Simulation summary

Compound & Symmetry & System & Method & Calculated VBM–CBM gap [eV] & lab value \\
\hline
Sn$_5$Ge$_{11}$ (tin germanide) & Pmm2 & -1.5% biaxial strain in the (010) plane & PBEsol & 0.00 & - \\
MgZnSi$_2$N$_4$ & Pc & - & HSE06@PBE & 4.78 & - \\
intermetallic IrAgCuIn & Pmmm & -2.25% biaxial strain in the (001) plane, other dimensions held & r²SCAN & 0.00 & - \\
thallium antimony telluride & R$\bar{3}$m & - & PW91 & 0.18 & - \\
YGa3N4 & Pm & on the lattice of InGa3N4 & HSE06@PBE & 2.58 & - \\
β-tridymite SiO2 & P63/mmc & -2.4% uniaxial strain along [11-20] & PBE0@PBE & 7.90 & unstrained SiO2 (quartz, P3121): band gap = 9.0 eV (approximate) \\
BaSnO2 & P4/nmm & - & GW (G0W0 from PBE) & 2.31 & - \\
Cu$_4$In$_3$GaO$_8$ (copper indium gallium oxide) & P2/m & +3% uniaxial strain along [100] & HSE06 & 1.72 & - \\
CdIn2Se2Te2 & C2 & - & LDA & 0.51 & - \\
CrNbSe2O10 & P4 & on the lattice of CrNbS2O10 & PBEsol & 0.00 & - \\
Ga$_5$P$_2$As$_3$ & Imm2 & -2% uniaxial strain along [010] & PBEsol & 0.92 & unstrained GaAs0.6P0.4 (alloy, F-43m): band gap = 1.91 eV (300 K) \\
lanthanum scandate & P3m1 & - & PBEsol & 3.54 & LaScO3 (Pnma): band gap = 6.0 eV (onset of optical conductivity) \\
Pb$_2$Hg$_3$Se$_5$ (lead mercury selenide) & I$\bar{4}$m2 & - & LDA & 0.30 & - \\
WMoS$_2$Se$_2$ & Cm & +1% biaxial strain in the (100) plane & PBE0@PBE & 1.77 & WMoS2Se2 (alloy, P63/mmc): optical gap = 1.74 eV (nanostructure, UV-Vis absorbance) \\
BaPbHfZrO6 & Pmmm & -1% uniaxial strain along [010] & r²SCAN & 3.93 & - \\
MgZn3O4 & P3m1 & +2% biaxial strain in the (0001) plane & GW (G0W0 from PBEsol) & 2.51 & MgZn3O4 (alloy, P63mc): band gap = 3.83 eV (film, optical absorption) \\